Computed values

Crystal, Space group, Case, Theory, Remark, Result, experimental value
CsRb2Tl2Br5 (cesium rubidium thallium bromide), #71, -, r²SCAN+rVV10, -, density 4.64 g/cm³; energy above competing phases 32 meV/atom; cohesive energy 3.01 eV/atom, -
Li3VO4 (lithium vanadium oxide), #186, -, r²SCAN with spin-orbit coupling, -, spin splitting at the valence edge in r2SCAN 0.000 meV; Rashba coefficient of the valence edge in r2SCAN 0.00 eV Å; spin splitting at the conduction edge in r2SCAN 0.000 meV; valley splitting of the valence edge in r2SCAN 0.000 meV, -
Ba2MnO6Sb, #166, -, r²SCAN+U, -, net moment 0.00 μB/atom, -
anatase TiO2, I41/amd, -, HSE06, -, theoretical least direct gap 3.99 eV, smallest direct gap = 3.5 eV (anatase)
Ni7Pt5Ge6 (nickel platinum germanide), #38, no spin, r²SCAN, -, volume 13.3 Å³/atom, -
Li4O6SbSc, #5, -, r²SCAN, -, net moment 0.00 μB/atom, -
SrBi2O6 (strontium bismuth oxide), #193, -, r²SCAN, -, energy of formation -1.48 eV/atom, -
CsRbH2, R-3m, start: HSE06, G0W0 from HSE06, -, least direct gap by G0W0 from HSE06 5.27 eV; excess of the least direct gap over the band gap by G0W0 from HSE06 0.05 eV, -
Cl3NO, #11, -, HSE06, -, theoretical band gap 2.93 eV, -
ZrOs3B2 (zirconium osmium boride), #191, -, PBE, -, net moment 0.00 μB/atom, -
Li2BaPbF6, Fm-3m, -, HSE06, -, theoretical least direct gap 6.65 eV, -
TlInS2 (thallium indium sulfide), #119, -, r²SCAN, -, energy of formation -0.67 eV/atom, -
Lu2S3, R-3c, -, HSE06, -, theoretical band gap 3.49 eV, "band gap = 3.44 eV (295 K, optical absorption edge)"
B2O3, #122, -, the Bethe-Salpeter equation (on r²SCAN's bands), -, binding energy of the lowest singlet exciton by the Bethe-Salpeter equation 3.177 eV; height of the first bright exciton above the lowest singlet 560 meV; separation of the lowest singlet from the first that isn't dark 11 meV; total oscillator strength of the first bright exciton 3.21 per nm³; best-polarised oscillator strength of the first bright exciton 4.8 per nm³; height of the lowest singlet exciton above the lowest triplet 287.9 meV, -
AcCl2F, #11, -, optB86b-vdW, -, density 5.43 g/cm³; energy above competing phases 11 meV/atom, -
AsBi2Ge2Te5, #166, -, r²SCAN+D4, -, net moment 0.00 μB/atom, -
Ag2Au4S3 (silver gold sulfide), #164, -, HSE06, -, theoretical least direct gap 2.91 eV, -
Na3SnIrO5 (sodium tin iridium oxide), #12, -, r²SCAN, -, net moment 0.00 μB/atom, -
NpP, Fm-3m, -, r²SCAN+rVV10, -, energy of formation -1.41 eV/atom, -
LaScTa2N5, Cmcm, -, PBE, -, net moment 0.00 μB/atom, -
O2S, #41, -, rev-vdW-DF2, -, theoretical band gap 2.56 eV, -
Tc2P3 (technetium phosphide), #12, -, r²SCAN, -, volume 14.3 Å³/atom, -
CoFeF6, P-1, transition: Curie, "r²SCAN+U fit to orders, Monte Carlo", -, Curie temperature by the fit to orders 406 K, -
CuFeCrO4, Imma, -, r²SCAN+U, the magnetic order is undecided, largest atomic moment 3.96 μB; size of the spin polarisation at Fermi level 100 %; lead of parallel spins over the best other order -5 meV per magnetic atom, -